compound; symmetry; system; experiment; functional; remark; formation energy [eV/atom]
orthorhombic Mg2ZnS3; Immm; -; -; DFT (PBE); -; -1.11
trigonal CuInSSe; P3m1; -; -; PBE+D3(BJ); -; -0.38
monoclinic YScTa2O8; P2; -; -; TPSS; doubtful: it includes the strain energy of another functional's geometry; -3.24
rhombohedral yttrium oxide fluoride; R-3m; starting from the R-3m structure; formation enthalpy = -1235 kJ/mol, or -4.266 eV/atom (powder, 298 K, oxide melt drop solution calorimetry); SevenNet-l3i5 (machine-learned potential); -; -3.87
Er2CoGa3; P63/mmc; -; -; DFT (PBE); -; -0.58
GeSi3O8; P3; -; -; DFT (PBEsol); -; -2.57
hexagonal HfZrAu2Al2; P-62m; -; -; DFT (PBE); doubtful: it includes the strain energy of another functional's geometry; -0.60
rhombohedral Ga3ScO6; R3; -; -; DFT (PBE); -; -2.22
trigonal Zr2CN; P3m1; -; -; MACE-MPA-0 (machine-learned potential); -; -1.35
hexagonal As2Si3O9; P6_3/m; -; -; PBE+D3(BJ); -; -2.22
monoclinic SnSi5Ge6; Cm; -; -; DFT (r2SCAN); -; 0.05
monoclinic LiTiV2O6; Cm; -; -; DFT (PBEsol); -; -2.55
monoclinic Hf5Nb3N8; P2/m; -; -; revPBE; doubtful: it includes the strain energy of another functional's geometry; -1.51
trigonal BaCa2F6; P-3m1; -; -; PET-MAD-S 1.6+D3(BJ) (machine-learned potential); -; -4.24
MgZnAl4O8; F-43m; -; -; rSCAN; doubtful: it includes the strain energy of another functional's geometry; -3.07
orthorhombic Pb2TeSe; Pmc2_1; -; -; PET-OMAD-S (machine-learned potential); doubtful: it includes the strain energy of another functional's geometry; -0.42
trigonal Zn2SSe; P3m1; -; -; PET-OMAD-S (machine-learned potential); -; -0.74
tetragonal ZrS2 (zirconium disulphide); P4_2/nmc; -; ZrS2 (hexagonal, P-3m1): formation enthalpy = -577.4 kJ/mol (298 K); WC; -; -1.42
monoclinic TiAl (titanium monoaluminide); P2/m; -; TiAl (P4/mmm): formation enthalpy = -75 kJ/mol (298 K); DFT (PBEsol); -; -0.33
monoclinic Bi3SbSeTe5; Cm; -; -; PET-OMat-S (machine-learned potential); -; -0.22
orthorhombic AuCuNiSn; Pmn2_1; -; -; DFT (PBE); -; -0.06
RuCoAl2; P4/mmm; -; -; DFT-LDA; -; -0.67
orthorhombic InGaPSb; Pmm2; -; -; PET-OMAD-S (machine-learned potential); -; -0.13
tetragonal AuLiSe; P4/mmm; -; -; DFT (r2SCAN); doubtful: it includes the strain energy of another functional's geometry; -0.47
rhombohedral TiNb4C2N3; R3m; -; -; DFT (PBE); -; -0.98
tetragonal Ta2O5 (ditantalum pentoxide); I4/mmm; -; Ta2O5 (phase not stated): formation enthalpy = -2062 kJ/mol; DFT (PBE); doubtful: it includes the strain energy of another functional's geometry; -2.69
orthorhombic Ba4MgZr5O15; Cmmm; -; -; DFT (r2SCAN); -; -3.42
LaAuAl; P63/mmc; -; -; SevenNet-l3i5 (machine-learned potential); -; -0.73
trigonal Ni2CuSn; P3m1; -; -; MACE-MPA-0 (machine-learned potential); -; -0.11
tetragonal SrPbO3 (strontium metaplumbate); I4/mcm; -; SrPbO3 (Pnma): formation enthalpy = -949.4 kJ/mol (powder, 298.15 K, isoperibol solution calorimetry in 6M HCl); DFT (PBEsol); -; -1.80
monoclinic GaAl5P6; Cm; -; -; PET-OMAD-S (machine-learned potential); -; -0.54
orthorhombic Ge2N2O; Cmc2_1; -; -; DFT (PBE); doubtful; -0.49